DFT results

| Compound | Symmetry | Case | Functional | Remark | Result | expt. |
|---|---|---|---|---|---|---|
| Ga₂AlAs₂Sb | #8 | - | PBE | - | mean atomic volume 25.7 Å3/atom | - |
| zinc tin antimonide | #122 | - | WC | - | mean atomic volume 30.9 Å3/atom | - |
| NiZrP₂ | #129 | - | r2SCAN | - | bulk modulus B0 162 GPa | - |
| MnPSe3 | C2/m | - | r2SCAN0 | - | computed energy gap 2.94 eV | MnPSe3 (R-3): band gap 2.29 eV (295 K, optical transmission) |
| La₂AlRuS₆ | #123 | - | LDA | - | mean atomic volume 19.2 Å3/atom | - |
| Ti6AlSiC4 | P-6m2 | - | revPBE | - | average DOS within approximately ±0.4 eV of the Fermi level 0.330 states/eV per atom | - |
| titanium monosilicide | #65 | ε_biax = +0.8% in the (010) plane | r2SCAN | - | mean atomic volume 14.5 Å3/atom | - |
| AgCuSn | #139 | - | PET-OMAD-S (machine-learned potential) | without LO-TO splitting | highest optical phonon frequency at Γ 182 cm-1 | - |
| Pb2SSe | R-3m | - | LDA | - | computed lowest direct bandgap 0.264 eV | PbS0.5Se0.5 (alloy, Fm-3m): band gap 0.33 eV (300 K) |
| AlB3N4 | Imm2 | - | HSE06+D3(BJ)-ATM | - | computed lowest direct bandgap 4.424 eV | - |
| GaBNP | #156 | - | PBEsol | - | lowest ω_opt(Γ) (< 0 if imaginary) 156.4 cm-1 | - |
| willemite-II silicon nitride | #220 | ε_biax = -1.5% in the (110) plane | GFN1-xTB (tight binding) | doubtful | hole effective mass (harmonic mean over directions) 2.290 m_e | - |
| PbAlGeH | #156 | - | PBEsol | - | ΔHf 0.14 eV/atom | - |
| lanthanum scandate | #156 | keeping the LaLuO₃ lattice | GW (G0W0 from PBE) | - | computed energy gap 5.20 eV | unstrained LaScO3 (Pnma): band gap 6.0 eV (onset of optical conductivity) |
| HfSnSe4 | P4/mmm | - | PBE | - | computed energy gap 0.00 eV | - |
| lithium scandium tetrafluoride | #166 | shear strain of +3% between the [0001] and [1-100] directions | PBE | doubtful | hole effective mass (harmonic mean over directions) 2.376 m_e | - |
| Al3NPAs | P3m1 | -2.4% biaxial strain in the (0001) plane, other dimensions held | LDA | - | strain-induced change in total energy 13.48 meV/atom; mean in-plane stress (negative in compression) -5.439 GPa | - |
| corundum-type indium sulphide | - | ε_biax = +2.4% in the (0001) plane | PBE | - | a-axis lattice constant 6.823 Å; unit cell dimension c 17.52 Å; crystal density 4.597 g/cm^3; mean NN distance 2.626 Å; minimum first-shell distance around S 2.626 Å; maximum distance from S to its first-shell neighbors 2.757 Å | unstrained In2S3 (R-3c): a = 6.561, c = 17.57 Å (diffraction); unstrained In2S3 (β, I41/amd): density 4.61 g/cm³ |
| MgZn2S2Se | P3m1 | -1.5% biaxial strain in the (0001) plane | LAK | - | computed lowest direct bandgap 2.621 eV | - |
| ordered Ca₀.₂₅Sr₀.₇₅O₂ | #148 | - | LDA | - | me* 1.47 m_e | - |
| praseodymium cuprate | #139 | - | PBEsol | - | a-axis lattice constant 3.910 Å; unit cell dimension c 11.71 Å; crystal density 7.594 g/cm^3; mean NN distance 2.158 Å; minimum first-shell distance around Pr 2.310 Å; maximum distance from Pr to its first-shell neighbors 2.589 Å | a = 3.962, c = 12.214 Å (diffraction) |
| vanadyl molybdate | - | nanosheet, uniaxial strain εyy = +2%, y in-plane and ⊥ shortest lattice vector | r2SCAN | - | electron affinity 5.51 eV | - |
| RuRhCo₂ | #156 | - | PBEsol | - | a-axis lattice constant 2.616 Å; unit cell dimension c 8.131 Å; crystal density 11.09 g/cm^3; mean NN distance 2.474 Å | - |
| dicopper oxide | #224 | - | PET-MAD-S 1.6 (machine-learned potential) | without LO-TO splitting | highest optical phonon frequency at Γ 661 cm-1 | highest zone-centre phonon 605 cm⁻¹ (cuprite, single crystal, infrared reflectance with Kramers-Kronig transformation) |